compound, space group, system, theory, remark, result, experiment
tetragonal ZnMgSrGe2(100) surface, #119, 4.4-Å-thick slab, hybrid DFT (HSE06), doubtful: it includes the strain energy of another functional's geometry, specific surface energy 0.81 J/m², -
Ca5Mg, P-6m2, -, r2SCAN+D3(BJ)-ATM, -, average volume per atom 39.3 Å^3/atom, -
FeSi-type ruthenium monosilicide, #198, "substitutional strontium impurity at the ruthenium site, 1 out of 16", HSEsol, -, calculated maximum bandgap in the neighbourhood of the Fermi energy 0.423 eV; calculated energy gap between occupied and unoccupied states 0.423 eV, undoped RuSi (P213): band gap 0.26 eV (electrical transport)
Ca3HfZr2N6, C2/m, "(100) surface, 21.1 Å film", DFT (PBEsol), -, EA 2.97 eV, -
hexagonal In3AuNi2Y3, #189, -, AM05, doubtful: it includes the strain energy of another functional's geometry, ΔHf -0.55 eV atom⁻¹, -
SnGeIn4Te8, C2/m, -, LDA (VWN), "doubtful: the cells may differ in a second way, such as a distortion that only some of them made, so their differences needn't come from the stated change", calculated E_gap 0.00 eV, -
CuRe2Co3Si3, Amm2, -, DFT (r2SCAN), -, avg. distance from Cu to its 15 NNs 2.753 angstrom, -
monoclinic Ta2HfTe6, #12, -, r2SCAN+D3(BJ), -, average volume per atom 28.1 Å^3/atom, -
monoclinic NbHf5TiC7, #8, "substitutional boron impurity at the carbon site (site 2 of 7), 1 out of 21", DFT (r2SCAN), -, D(E) averaged from about 0.4 eV below to about 0.4 eV above EF 0.174 states/eV per atom, -
tetragonal Fe2La2GeSi, #99, "substitutional tin impurity at the silicon site, 1 out of 4", DFT (r2SCAN), -, substitution energy E_sub 1.00 eV, -
orthorhombic NbTaZr2Ge2, #71, -, DFT (r2SCAN), -, D(E) averaged from about 0.4 eV below to about 0.4 eV above EF 0.484 states/eV per atom, -
Sc4Mo4B5C, P1, -, DFT (LDA), -, D(E) averaged from about 0.4 eV below to about 0.4 eV above EF 0.494 states/eV per atom, -
Y6TaO12, R-3, -, DFT (PBEsol), -, ΔHf -3.45 eV atom⁻¹, -
trigonal AlGa2Ni3, #164, -, HSEsol, -, calculated E_gap 0.00 eV, -
tetragonal CsIF, #139, -, DFT (r2SCAN), -, average volume per atom 34.5 Å^3/atom, -
A-type yttria, #164, -, r2SCAN+D3(BJ), -, average volume per atom 13.4 Å^3/atom, Y2O3 (Ia-3): volume 14.87 Å³/atom (diffraction)
orthorhombic FeMnB3(001) surface, #63, 7.4-Å-thick slab, r2SCAN+rVV10, -, D(E) averaged from about 0.2 eV below to about 0.2 eV above EF 0.366 states/eV per atom; near-EF spin polarization -41.15 %; largest single-site spin moment (m_max) 2.903 μB, -
tetragonal Au3Pt(100) surface, #139, 10.3-Å-thick slab, DFT (r2SCAN), -, work function 5.34 eV, -
orthorhombic Nb3Ti3Si4, #38, "substitutional manganese impurity at the titanium site (6-fold site), 1 out of 9", MACE-MPA-0 (machine-learned potential), -, substitution energy E_sub 1.47 eV, -
NbIr, -, "(101) film, about 9 Å thick, with V for the outermost Nb", PBEsol+SOC, -, work function 4.73 eV, -
tetragonal In4La3Ge, #140, "neutral missing indium atom, supercell size: 32 atoms, reference: pure elements", PET-OMAD-S (machine-learned potential), -, ΔEf 0.51 eV, -
La4Si2Sb, I-42d, -, TM, -, D(E) averaged from about 0.4 eV below to about 0.4 eV above EF 0.720 states/eV per atom, -
orthorhombic Ni2Co2GeSi3(110) surface, #42, 6.6-Å-thick slab, DFT (r2SCAN), -, D(E) averaged from about 0.2 eV below to about 0.2 eV above EF 0.482 states/eV per atom; near-EF spin polarization -19.66 %; largest single-site spin moment (m_max) 0.868 μB, -
orthorhombic In2ZnAu7Sb2, #69, "substitutional nickel impurity at the gold site (6-fold site), 1 out of 14", vdW-DF2, -, D(E) averaged from about 0.4 eV below to about 0.4 eV above EF 0.379 states/eV per atom, -
monoclinic Nb2ScO6(001) surface, #14, 5.7-Å-thick slab, DFT (PBEsol), -, D(E) averaged from about 0.2 eV below to about 0.2 eV above EF 0.300 states/eV per atom, -
rhombohedral PtY8Se3S4, #166, -, rMS-RPBEl, -, D(E) averaged from about 0.4 eV below to about 0.4 eV above EF 0.464 states/eV per atom, -
tetragonal dinickel silicide(100) surface, #129, 11.9-Å-thick slab, hybrid DFT (HSE06), -, calculated E_gap 0.00 eV, "bulk Ni2Si (Pnma): band gap 0 eV (metallic, no gap)"
tetragonal CoBaSi(100) surface, #129, 7.8-Å-thick slab, MACE-MPA-0 (machine-learned potential), -, specific surface energy 0.72 J/m², -
rutile germania(100) surface, -, 6.6-Å-thick slab, HSE06@PBE, -, calculated Eg^dir 4.215 eV, "bulk GeO2 (rutile, P42/mnm): optical gap 5.35 eV (direct-allowed transition)"
cubic Ni2ZrSc(110) surface, #225, 11.1-Å-thick slab, DFT (r2SCAN), -, D(E) averaged from about 0.2 eV below to about 0.2 eV above EF 0.798 states/eV per atom, -
2H-NbSe2, P63/mmc, "Pd substituting for Nb, 1 in 8", r2SCAN+D3(BJ), -, "a-axis lattice constant 3.439 angstrom; c lattice constant 12.90 angstrom; ⟨dNN⟩ (dopant site, 6-fold coordination) 2.636 angstrom; per-atom volume change ΔV/V0 -1.077 %", -
orthorhombic Zn4CdSeTe4, #44, -, Stillinger-Weber (force field), without LO-TO splitting, top zone-centre optical mode 300 cm⁻¹, -